O11 Ra5 Sc4 [Cc] / DFT-r2SCAN / volume 17.9 Å³ per atom
Al1 Cl4 Cu1 [I-4] / DFT-HSE06 / calculated band gap 4.69 eV [experimental value: Al1 Cl4 Cu1 (P-42c): optical gap 4.3 eV (powder, diffuse reflectance edge)]